DFT results

Formula & Symmetry & Case & lab value & Theory & Remark & Result \\
\hline
wurtzite GaN & P63mc & on the lattice of AlN & unstrained GaN (wurtzite, P63mc): band gap = 3.42 eV & GW (G₀W₀@PBE) & - & calculated band gap Eg 3.5 eV \\
Al₂PBi & P3m1 & - & - & PBE+D3(BJ) & doubtful: it includes the strain energy of another functional's geometry & formation energy per atom -0.1 eV/atom \\
DyCr₂Mn₄Ge₆ & Cmm2 & - & - & DFT (PBE) & - & atomic volume 15 A^3/atom \\
AlB₃N₄ & Pmm2 & - & - & r²SCAN+rVV10 & - & calculated band gap Eg 2.9 eV \\
Al2B4N5As & P3m1 & - & - & DFT-LDA & doubtful: it includes the strain energy of another functional's geometry & formation energy per atom -0.5 eV/atom \\
Na2LiSc3S6 & P2/m & at 5 GPa & - & DFT (PBE) & - & atomic volume 18 A^3/atom \\
ordered W₀.₇₅Mo₀.₂₅Se₂ & P6̄m2 & uniaxial [112̄0] strain of +3%, laterally clamped & - & DFT-LDA & doubtful & conduction-band effective mass 0.81 m₀ \\
MnTiO3 & R3c & - & - & DFT (PBE) & - & total magnetic moment per atom 0.0 Bohr magnetons per atom \\
WMoS2Te2 & P-6m2 & +2.25% shear strain between [11-20] and [0001] & - & r²SCAN+rVV10 & without LO-TO splitting & top zone-centre optical mode 413 cm^-1 \\
SrGeO3 & R32 & at 5 GPa & - & rigid-ion Morse (force field) & - & softest optical mode frequency at q = 0 (negative if unstable) 55.20 cm^-1 \\
ordered Cd₀.₂Hg₀.₈S₀.₂Te₀.₈ & Imm2 & - & - & Stillinger-Weber (force field) & - & shear modulus (VRH average) 16.78 GPa; E_Hill 44.83 GPa \\
CaF2 & Fm-3m & -2% biaxial strain in the (001) plane & unstrained CaF2 (Fm-3m): smallest direct gap = 12.1 eV (far-UV reflectance) & GW (G₀W₀@LDA) & - & calculated minimum vertical band gap 11.41 eV \\
MgAlSe₂I & P2/m & applied [001]–[010] shear of +5.4% & - & PBE0@PBE & - & calculated minimum vertical band gap 2.960 eV \\
gamma-titanium aluminide & P4/mmm & - & formation enthalpy = -72.7 kJ/mol, or -0.377 eV per atom & AM05 & - & formation energy per atom -0.4 eV/atom \\
Hg2ZnTe3 & C2 & +2% biaxial strain in the (001) plane, other dimensions held & - & GW (G₀W₀@PBE) & - & calculated minimum vertical band gap 1.386 eV \\
Fe₆PbO₈ & I4/mmm & - & - & PBE+U & - & length of lattice vector a 6.846 Å; lattice parameter c 9.659 Å \\
Ga₂AlAs₂Sb & Cm & - & - & DFT (PBE) & - & formation energy per atom -0.3 eV/atom \\
Cd₃S₂Se & P2/m & ε_biax = -1.6% in the (001) plane & - & PET-MAD-S 1.6 (machine-learned potential) & - & atomic volume 21 A^3/atom \\
ordered NiSi₀.₂₅Ge₀.₇₅ & Pm & - & - & DFT-LDA & - & minimum distance from Ge to its nearest neighbors 2.297 Å; distance from Ge to its farthest first-shell neighbor 2.789 Å \\
Ba2FeNbO6 & P4/mmm & - & - & DFT (r2SCAN) & not the ground state & atomic volume 13 A^3/atom \\
AgCuO₄ & Amm2 & - & - & DFT (PBEsol) & - & N(E) within ~0.2 eV of EF 0.714 states/eV per atom \\
B2 NiMn & Pm-3m & at 4 GPa & - & DFT (PBEsol) & - & total magnetic moment per atom 2.1 Bohr magnetons per atom \\
alpha-Si3N4 & P31c & -1.5% uniaxial strain along [0001] & unstrained Si3N4 (P31c): optical gap = 5.6 eV (powder, diffuse reflectance edge) & GLLB-SC & - & calculated band gap Eg 7.4 eV \\
CuSe (copper(II) selenide) & Fm3̄m & - & - & r²SCAN+rVV10 & - & N(E) within ~0.2 eV of EF 0.492 states/eV per atom; mean carrier speed at the Fermi energy 8.522 10⁵ m/s \\